Calculated properties

When a neutral Li vacancy in LiGaI4 [I-4] (48-atom cell) is calculated with DFT-r2SCAN, the net spin moment of the cell is 1 μB and the largest spin moment on one atom is 0.103 μB.
When the AgYBaSe₃ (110) surface [Cmcm] (film 12.1 angstroms in thickness) is calculated with r2SCAN+rVV10, the computed band gap is 1.82 eV.
We ran DFT-HSE06 on MgZn3O4 [P21/m] and found that its computed smallest direct gap is 3.454 eV. Experiment gives Mg0.25Zn0.75O (alloy, wurtzite, P63mc) a band gap of 3.8 eV (film, 300 K, optical absorption).
When P incorporated on the S sublattice (site 1 of 3) in In₆Se₃S₅ [R3m] (site fraction 1/10) is calculated with r2SCAN+D4+SOC (remark: doubtful: it includes the strain energy of another functional's geometry), the substitution energy is 0.20 eV.
We ran DFT-r2SCAN on Cu substituting for Fe in Ba2FeWO6 [Fm-3m] (1 in 4) and found that its lattice constant a is 8.115 Å, its mean distance from the doped site to its 6 nearest neighbours is 2.168 Å and its change in volume per atom is 0.828 %.
We ran DFT-r2SCAN on Cl incorporated on the Se sublattice (next to 1 Be) in BeMgSe₂ [Cm] (site fraction 1/24) and found that its substitution energy is 1.00 eV.
When the InIr₂Ti (110) surface [P4/mmm] (film 4.2 angstroms in thickness) is calculated with DFT-r2SCAN, the computed band gap is 0.00 eV.
When a neutral Sr vacancy in SrFrF₃ [Pm-3m] (35-atom simulation cell) is calculated with HSE12s, the computed widest gap near the Fermi level is 7.420 eV, the computed gap between filled and empty levels is 0.000 eV, the net spin moment of the cell is 2 μB and the largest spin moment on one atom is 0.302 μB.
When Y2Cd2AlGa [Amm2] is calculated with BEEF-vdW, the density of states within about 0.4 eV of the Fermi level is 0.589 states/eV per atom.
When the Zn₄CdSeTe₄ (100) surface [Imm2] (film 6.4 angstroms in thickness) is calculated with DFT-PBEsol, the electron affinity is 3.73 eV.
When a neutral Pt vacancy (site 1 of 2) in AuPt₅Ca₈ [I-4] (28-atom cell, μi = μi(pure element)) is calculated with optPBE-vdW (remark: doubtful: it includes the strain energy of another functional's geometry), the formation energy is 1.77 eV.
We ran vdW-DF2 on the (100) surface of Sc4TiSb5 [I4/mmm] (8.1 Å film) and found that its work function is 4.44 eV.
When the TlCs₂Sb (100) surface [Imm2] (film 6.9 angstroms in thickness) is calculated with r2SCAN+D3(BJ)-ATM+SOC, the ionization energy is 2.28 eV.
We ran DFT-HSE06 on a film with its surfaces parallel to the (110) planes of AgIr₂Mg₃ (thickness t ≈ 11 Å (ordered-cell indices), Cu substitution at the outermost Ag sites) and found that its work function is 4.27 eV.
When Cd incorporated on the Se sublattice (site 1 of 2) in beta-selenium dioxide (site fraction 1/16) is calculated with DFT (LDA), the computed widest gap near the Fermi level is 2.214 eV and the computed gap between filled and empty levels is 2.214 eV.
We ran N12-SX on Gd2GeO5 [P21/c] and found that its computed widest gap near the Fermi level is 5.444 eV, its computed gap between filled and empty levels is 5.444 eV and its largest spin moment on one atom is 6.836 μB.
We ran DFT-HSE06 on NbZr₅B₄C [C2/m] and found that its density of states within about 0.4 eV of the Fermi level is 0.289 states/eV per atom and its energy of mixing from Zr5NbC5 and Zr5NbB5 in the C2/m structure is 0.184 meV/atom.
We ran DFT-r2SCAN on InCd₄Rh₆Mn [Amm2] and found that its density of states within about 0.4 eV of the Fermi level is 0.719 states/eV per atom, its spin polarisation near the Fermi level is 13.54 %, its largest spin moment on one atom is 4.051 μB and its energy of mixing from MnRh6In5 and MnRh6Cd5 in the Cmmm structure is -13.06 meV/atom.
When Co incorporated on the Cu sublattice in Cu₃Au [P6₃/mmc] (site fraction 1/18) is calculated with BEEF-vdW, the spin polarisation near the Fermi level is -24.36 % and the largest spin moment on one atom is 1.452 μB.
When Al₃Ni₂Mn [P4/mmm] is calculated with r2SCAN+rVV10, the density of states within about 0.4 eV of the Fermi level is 0.441 states/eV per atom, the spin polarisation near the Fermi level is 0.19 % and the largest spin moment on one atom is 3.098 μB.
When Ge₄Se₃Te [P2₁/m] is calculated with DFT-r2SCAN, the computed smallest direct gap is 0.882 eV.
We ran DFT-r2SCAN on the beta-silver cadmium iodide (101) surface [I-42m] (film 5.7 angstroms in thickness) and found that its ionization energy is 6.31 eV.
We ran DFT-r2SCAN on Hf substituting for Ti in Ti3Si [Pm-3n] (1 in 24) and found that its lattice constant a is 5.003 Å, its mean distance from the doped site to its 14 nearest neighbours is 2.943 Å and its change in volume per atom is 1.063 %.
We ran DFT-r2SCAN on Zr₃Mg [P4/mmm] and found that its lattice constant a is 3.163 Å and its lattice constant c is 9.255 Å.
When the ULi₂N₂ (11-20) surface [P-3m1] (film 8.6 angstroms in thickness) is calculated with LDA+SOC, the magnetic moment is 0.20 μB per atom.
We ran r2SCAN+D3(BJ) on the zinc selenide (001) surface [P4₂/mnm] (film 12.0 angstroms in thickness) and found that its surface energy is 0.57 J/m². In experiments on ZnSe (F-43m), the surface energy is 0.6 J/m² ((110) face, fracture energy, fracture experiments).
We ran PET-MAD-S 1.6 (machine-learned potential) on AlCu₂Zr₅ [I4/mmm] and found that its formation energy is -0.21 eV per atom.
When Ag incorporated on the Si sublattice in chalcopyrite magnesium silicon arsenide [I-42d] (site fraction 1/16) is calculated with DFT-PBEsol (remark: doubtful), the net spin moment of the cell is 0.488 μB and the largest spin moment on one atom is 0.037 μB.
We ran DFT-HSE06 on the (11-20) surface of La2Rh [R-3m] (8.5 Å film) and found that its density of states within about 0.2 eV of the Fermi level is 0.857 states/eV per atom.
We ran DFT-r2SCAN on the (11-20) surface of Cd2Hg2SSe3 [P3m1] (8.6 Å film) and found that its surface energy is 0.24 J/m².
We ran HSE06+D3 on a 2D sheet of PtSSe [Pm] (1L) and found that its computed smallest direct gap is 2.188 eV.
When RbTl2TaSe4 [I-42m] is calculated with RS-DDH, the onset of strong absorption (10 per μm) is 3.570 eV, the reflectance at 589 nm is 19.56 %, the refractive index at 589 nm is 2.586, the extinction coefficient at 589 nm is 0.000, the refractive index at 193 nm is 1.902 and the extinction coefficient at 193 nm is 1.699.